With r²SCAN, we obtain for SrMn₂C₂ (1 0 0) (I4/mmm, No. 139) (5.3 Å thin film) (remark: doubtful) a calculated VBM–CBM gap of 0.00 eV.
Calculations on Ge₉C (1 0 0) (Imm2, No. 44) (5.8 Å thin film) with PBEsol yield a calculated VBM–CBM gap of 0.00 eV.
Calculations on NbSn2PtS8 (P2/m) with rVV10 (remark: without LO-TO splitting) yield a maximum zone-center phonon frequency (no LO-TO splitting) of 318 cm⁻¹.
Calculations on Fe₂PdNi (1 0 0) (I4/mmm, No. 139) (3.6 Å thin film) with HSEsol yield a magnetic moment of 1.92 Bohr magnetons per atom.
Calculations on Y₆AsS₅ (C2/m, No. 12) with PBEsol yield a formation energy of -2.07 eV/atom.
With r²SCAN+rVV10, we obtain for Fe substituting for Bi in MgBi2O6 (P42/mnm) (1 in 8) a calculated widest gap in the density of states around E_F of 0.228 eV and a calculated highest occupied to lowest unoccupied eigenvalue gap of 0.228 eV. Measurements on MgBi2O6 (P42/mnm) find an optical gap of 1.8 eV (at an unstated temperature, on a degenerate n-type polycrystal).
With r²SCAN+SOC, we obtain for a neutral Pd vacancy (14-fold site) in Pd3Au2In2 (R-3m) (28-atom cell, from the pure elements) (remark: doubtful: it includes the strain energy of another functional's geometry) a ΔE_f of 1.09 eV.
With MACE-MPA-0+D3(BJ) (machine-learned potential), we obtain for a two-dimensional (2D) nanosheet of HfSHBr (R3m, No. 160) (2L) a cleavage energy E_cl of 0.41 J/m2.
Calculations on a neutral Pd interstitial in Ba₆PdAu₂Ag (R3, No. 146) (30-atom supercell) with r²SCAN yield a maximum host-atom displacement of 0.380 angstrom.
Calculations on Fe-site Zn in FeCo₃Ga₂ (P4/mmm, No. 123) (substituted fraction x = 1/4) with r²SCAN (remark: doubtful: the cells may be in different spin or electronic states, so their differences needn't come from the stated change) yield a mean density of states in a window of roughly ±0.4 eV centred on E_F of 0.416 states/eV per atom, a spin polarization P close to the Fermi level of -9.70 % and a total spin magnetic moment of the cell of 15.15 μB.
Calculations on Sr₂OsH₆ (Fm-3m, No. 225) with r²SCAN yield a unit-cell parameter a of 7.617 angstrom.
Calculations on WMoIr₃Co₃ (P-6m2, No. 187) with HSE06 yield a mean density of states in a window of roughly ±0.4 eV centred on E_F of 0.327 states/eV per atom, a spin polarization P close to the Fermi level of -10.02 % and a largest local spin magnetic moment μ_spin of 1.795 μB.
With r²SCAN, we obtain for Ge-site Zn in Y₂GeO₅ (C2/c, No. 15) (substituted fraction x = 1/4) a calculated widest gap in the density of states around E_F of 3.893 eV and a calculated highest occupied to lowest unoccupied eigenvalue gap of 0.510 eV.
With MACE-MPA-0 (machine-learned potential), we obtain for VCo₃Ni₄ (I4/mmm, No. 139) a min. optical phonon freq. at Γ (imag. as negative) of 137.1 cm⁻¹.
Calculations on the (100) surface of BaSn2O3 (Imma) (9.2 Å film) with WC yield a calculated direct gap E_g,dir of 0.909 eV.
Calculations on Ag₇Cu₃ (Amm2, No. 38) with PBEsol yield a mean density of states in a window of roughly ±0.2 eV centred on E_F of 0.266 states/eV per atom.
Calculations on Ag substituting for Si in 1T-SiTe2 (P-3m1) (1 in 9) with SevenNet-l3i5 (machine-learned potential) (remark: doubtful: it includes the strain energy of another functional's geometry) yield a substitution energy E_sub of 0.09 eV.
Calculations on NiTeO₄ (Imma, No. 74) with r²SCAN (remark: not the ground state) yield a magnetic moment of 0.33 Bohr magnetons per atom.
With PBEsol, we obtain for Sn substituting for Si in Ti2SiGe3 (C222) (1 in 6) a mean density of states in a window of roughly ±0.4 eV centred on E_F of 0.392 states/eV per atom.
Calculations on a neutral Fe vacancy in FeAlF₆ (P-31c, No. 163) (relative to the pure elements, supercell of 48 atoms) with r²SCAN yield a ΔE_f of 13.54 eV.
Calculations on Zr₂Ni₃CuGa₂ (11-20) (P3m1, No. 156) (6.1 Å thin film) with PBEsol yield a mean density of states in a window of roughly ±0.2 eV centred on E_F of 0.894 states/eV per atom.
Calculations on TiSiO₄ (1 0 0) (P-42₁m, No. 113) (10.9 Å thin film) with TM yield a conduction band minimum below the vacuum level of 5.60 eV.
Calculations on Ga substituting for Cd (site 3 of 3) in Cd3Zn2S3Te2 (Cm) (1 in 9) with LDA (remark: doubtful: the moment doesn't fit the electron count, so bands are partly filled on this k-mesh) yield a total spin magnetic moment of the cell of 0.680 μB and a largest local spin magnetic moment μ_spin of 0.114 μB.
Calculations on a neutral Ru-on-Co antisite in MgRuCoSi (F-43m, No. 216) (relative to the pure elements, supercell of 32 atoms) with LDA yield a ΔE_f of 0.34 eV.
With PBEsol, we obtain for the (100) surface of BaAl2Te4 (P4/nbm) (4.2 Å film) an E_vac − E_VBM of 5.28 eV.
With r²SCAN, we obtain for Co-site Ru (next to 8 Co) in Fe₃Co₅ (R-3m, No. 166) (substituted fraction x = 1/20) a mean density of states in a window of roughly ±0.4 eV centred on E_F of 0.642 states/eV per atom, a spin polarization P close to the Fermi level of -54.79 %, a total spin magnetic moment of the cell of 72.37 μB and a largest local spin magnetic moment μ_spin of 3.073 μB.
Calculations on a neutral Ni vacancy (site 2 of 5) in Ni₈Ge₃Si (Imm2, No. 44) (relative to the pure elements, supercell of 36 atoms) with HSE06 (remark: doubtful: it includes the strain energy of another functional's geometry) yield a ΔE_f of 0.51 eV.
With BEEF-vdW, we obtain for IrNiCu₄ (1 1 0) (P4/mmm, No. 123) (9.2 Å thin film) an E_vac − E_F of 5.15 eV.
Calculations on a two-dimensional (2D) nanosheet of HfPtSe₂Te₂ with HSE03 yield a calculated widest gap in the density of states around E_F of 0.608 eV and a calculated highest occupied to lowest unoccupied eigenvalue gap of 0.608 eV.
Calculations on CrCo₃ (I4/mmm, No. 139) with PBEsol (remark: doubtful) yield a min. optical phonon freq. at Γ (imag. as negative) of 200.8 cm⁻¹.
With PBEsol, we obtain for CaCo₂Sb₂ (I4/mmm, No. 139) a volume per atom of 19.4 A^3/atom.
With r²SCAN, we obtain for the (110) surface of RbAg3Te2 (C2/m) (13.0 Å film) a conduction band minimum below the vacuum level of 3.04 eV.